formula  space group  system  observed  method  remark  result
LaFe4Al8  #139  under 5 GPa  -  GGA-PBEsol  -  bulk modulus 145 GPa
WMo10  #12  -  -  r²SCAN  -  volume 15.7 Å³ per atom
NiCu4  P42/m  at 8 GPa  Cu0.8Ni0.2 (alloy) at ambient pressure: band gap 0 eV (metallic, no gap)  optB88-vdW  -  calculated band gap 0.00 eV
BaBi2HfO6  R3  -  -  HSE  -  calculated smallest direct gap 4.191 eV
HfNi3Si4  #6  -  -  GGA-PBEsol  -  volume 13.5 Å³ per atom
Ti2NiAl3  Cmmm  -  -  MACE-MPA-0 (machine-learned potential)  -  volume 14.8 Å³ per atom
MgAl2P2  #194  -  -  r²SCAN+rVV10  -  volume 19.3 Å³ per atom
C6H2F4O2  #14  +1% isotropic strain within the (010) plane  -  LDA  doubtful  hole mass (harmonic mean over directions) 7.790 m_e
CsSrCO3F  #187  -3% isotropic strain within the (11-20) plane  -  HSE06+BSE  -  binding energy of the lowest direct exciton 1.930 eV; refractive index at 589 nm with excitons 1.705
Mn2PdFe9  #123  -  -  PBEsol+DMFT  -  calculated band gap 0.00 eV
MnCu4S5  #82  -  -  MACE-MPA-0 (machine-learned potential)  -  shear modulus (Hill average) 20.53 GPa; Young's modulus (Hill average) 56.17 GPa; elastic constant C11 92.11 GPa; elastic constant C12 56.58 GPa; elastic constant C13 63.83 GPa; elastic constant C33 84.25 GPa
TiSn3S4Te4  #5  -0.75% isotropic strain within the (100) plane  -  GGA-PBEsol  -  volume 26.5 Å³ per atom
cubic SrTiO3  Pm-3m  +2.4% biaxial strain in the (111) plane  unstrained SrTiO3 (Pm-3m): electronic permittivity 6.1 (refractive index squared); unstrained SrTiO3 (cubic, Pm-3m): refractive index 2.38 (at 656.3 nm)  r²SCAN  -  lowest optical phonon at the zone centre (negative if imaginary) -180.8 cm⁻¹; mean electronic relative permittivity 5.713; long-wavelength refractive index (mean over directions) 2.390
TiRhCoGa  #216  -  -  EV93  not the ground state  calculated band gap 0.00 eV
Hg4ZnSeTe4  #160  -  -  GGA-PBEsol  -  volume 32.1 Å³ per atom
wolframite indium tantalate  #13  -  -  vdW-DF2  -  hole mass (harmonic mean over directions) 2.048 m_e
CaAgAs  #187  -  -  SCAN+rVV10  -  calculated band gap 0.00 eV
DyNb2Al4  #139  -  -  r²SCAN  -  density of states within about 0.2 eV of the Fermi level 1.454 states/eV per atom; spin polarisation near the Fermi level -64.66 %; largest spin moment on one atom 4.802 μB
K3GaH2F4  C2/m  -  -  HSE06+BSE  -  binding energy of the lowest direct exciton 1.794 eV; energy of the lowest bright exciton 5.428 eV; refractive index at 589 nm with excitons 1.591
LiSrHfNbO6  #216  -  -  SOGGA11  -  bulk modulus 170 GPa
Mo3Se5Te  #8  -  -  RPA@r²SCAN  doubtful: it includes the strain energy of another functional's geometry  energy of formation -0.67 eV per atom
Fr2KI3  #164  P3m1 site ordering, fraction of unlike pairs = 17%  -  CAM-B3LYP  doubtful: it includes the strain energy of another functional's geometry  energy relative to the P-3m1 order with 33% unlike pairs 0.148 meV/atom
NiCu4Al2  R-3m  -  -  r²SCAN+rVV10  -  density of states within about 0.2 eV of the Fermi level 0.355 states/eV per atom
CdGeCl6  R-3  -  -  r²SCAN  -  volume 23.2 Å³ per atom
TeO2  Ima2  +3% shear strain between [001] and [100]  unstrained TeO2 (alpha-TeO2 (paratellurite), P41212): smallest direct gap 3.79 eV (powder, diffuse reflectance spectroscopy)  HSE  -  calculated smallest direct gap 4.012 eV
MnFe2PtPd2  #99  keeping the MnFe2PtNi2 lattice  -  GGA-PBEsol  -  mean distance to the nearest neighbour 2.536 Å; mean distance from the Pd site to its 12 nearest neighbours 2.562 Å
HfZr2PdNi3P4  Pm  -  -  GGA-PBEsol  -  density of states within about 0.4 eV of the Fermi level 0.343 states/eV per atom
Mn4Co2SnSi  #115  -  -  PET-OMat-S (machine-learned potential)  -  energy of formation -0.17 eV per atom
Li4Au3Sb  I4/mmm  -  -  GGA-PBEsol  -  energy of formation -0.52 eV per atom
C10H10AuN2Se8  #2  keeping the C10H10AuN2S8 lattice  -  LDA  -  calculated band gap 0.00 eV
ZrTiSe3Te  #8  -1% isotropic strain within the (100) plane  -  r²SCAN+rVV10  -  longest distance from Se to its first shell of neighbours 2.673 Å; strain normal to the (100) plane 0.606 %
Pb5S2SeTe2  #107  +3% isotropic strain within the (110) plane  -  GGA-PBEsol  -  mean electron mass 0.40 electron masses